Computed values

Au2Zn2Al [Cmc21] / r2SCAN / density of states within about 0.2 eV of the Fermi level: 0.205 states/eV per atom / shear modulus (Hill average): 32.31 GPa / Young's modulus (Hill average): 87.12 GPa / Poisson's ratio (Hill average): 0.348 / longitudinal speed of sound in a polycrystal: 3.514 km/s / transverse speed of sound in a polycrystal: 1.695 km/s
rhombohedral intermetallic Ca4Zn2Al [R-3m, No. 166], (0001) face, 8.4 Å thick / LDA (remark: doubtful: it includes the strain energy of another functional's geometry) / surface energy: 0.51 J/m2
trigonal tungsten molybdenum chromium nitride (W3MoCrN5) [P3m1, No. 156], point defect Sn_Mo, 1-in-4 replacement / PBEsol / lattice constant a: 2.830 Å / lattice constant c: 14.14 Å / mean distance from the doped site to its 6 nearest neighbours: 2.326 Å / change in volume per atom: 1.735 %
Co3Cu3S8 [R-3m], neutral Cu-on-Co antisite, 28-atom cell / r2SCAN+rVV10 / density of states within about 0.4 eV of the Fermi level: 0.552 states/eV per atom
wolframite-type MgMoO4 [P2/c], P substituting for Mg, 1 in 4 / PBEsol (remark: doubtful: the cell isn't fully relaxed) / theoretical widest gap near the Fermi level: 2.046 eV / theoretical gap between filled and empty levels: 0.000 eV; vs measured: MgMoO4 (C2/m): optical gap = 4.97 eV (the energy at which the edge's Urbach tails converge, from 100 to 500 K, by optical absorption, on a single crystal)
Ca2YCu9 [C2/m], neutral Ca vacancy, 36-atom cell / PBEsol / density of states within about 0.4 eV of the Fermi level: 0.455 states/eV per atom
trigonal aluminum carbide (Al2C) [P-3m1, No. 164], (11-20) face, 4.6 Å thick / LDA / theoretical band gap: 0.00 eV
h-yttrium indate, point defect Ge_O (site 3 of 4), 1-in-18 replacement / LDA (remark: doubtful: it includes the strain energy of another functional's geometry) / substitution energy: 8.87 eV
orthorhombic intermetallic La3Al2Sn2 [Immm, No. 71], (010) face, 9.1 Å thick / HSE06 / theoretical band gap: 0.00 eV
trigonal ordered In0.5Al0.5P0.5Sb0.5 [P3m1, No. 156], point defect Al_i (q = 0), supercell size: 36 atoms / PBEsol / density of states within about 0.4 eV of the Fermi level: 0.227 states/eV per atom
monoclinic intermetallic PdCu4 [C2/m, No. 12], (010) face, 3.7 Å thick / HSE06 / theoretical band gap: 0.00 eV
CuIn [P63/mmc], Sn substituting for In, 1 in 12 / PET-MAD-S 1.6 (machine-learned potential) / substitution energy: 0.23 eV
tetragonal intermetallic LaY3Ag2 [P4/mmm, No. 123], (110) face, 7.6 Å thick / PBEsol / work function: 3.17 eV
tetragonal intermetallic TiV3 [P4/nmm, No. 129], (100) face, 7.5 Å thick / HSE06 / work function: 3.43 eV
α-phosphorus(V) nitride [C2/c, No. 15], point defect As_P (site 2 of 2), dopant: As, 8.33% / HSE06 / lattice constant a: 8.166 Å / lattice constant b: 5.910 Å / lattice constant c: 9.197 Å / mean distance from the doped site to its 4 nearest neighbours: 1.753 Å / change in volume per atom: 1.543 %
rhombohedral Zr4CuC2N [R-3m, No. 166], (11-20) face, 6.6 Å thick / HSE06 / density of states within about 0.2 eV of the Fermi level: 0.355 states/eV per atom
hexagonal CmCl3 [P6_3/m, No. 176], (10-10) face, 19.1 Å thick / PBEsol / ionization energy: 7.41 eV
Mg9Si5 [P63/m], In substituting for Si (site 3 of 3), 1 in 10 / AM05 (remark: doubtful: it includes the strain energy of another functional's geometry) / substitution energy: 0.43 eV
trigonal rhodium aluminum germanide (Rh2Al2Ge) [P-3m1, No. 164] / r2SCAN / volume: 15.3 Å³/atom
trigonal barium vanadium oxide (Ba5V5O14) [P-3m1, No. 164] / MS0 / density of states within about 0.4 eV of the Fermi level: 0.242 states/eV per atom / spin polarisation near the Fermi level: 99.79 % / largest spin moment on one atom: 2.045 μB
orthorhombic In7NP6 [Imm2, No. 44], point defect V_In (q = 0) (site 4 of 4), supercell size: 28 atoms / HSE12 (remark: doubtful: the moment doesn't fit the electron count, so bands are partly filled on this k-mesh) / theoretical gap between filled and empty levels: 0.000 eV / net spin moment of the cell: 1.25 μB / largest spin moment on one atom: 0.618 μB
rhombohedral aluminum bismuth sulfide (AlBiS2) [R-3m, No. 166], (11-20) face, 10.5 Å thick / HSE06 / theoretical band gap: 0.71 eV
tetragonal intermetallic Hf3Pd5 [P4/mmm, No. 123], point defect Zn_Pd (site 2 of 3), 1-in-20 replacement / MS0 / density of states within about 0.4 eV of the Fermi level: 0.493 states/eV per atom
tetragonal MgZn2SSe2 [I-4m2, No. 119], (100) face, 7.9 Å thick / HSE03 / theoretical band gap: 3.08 eV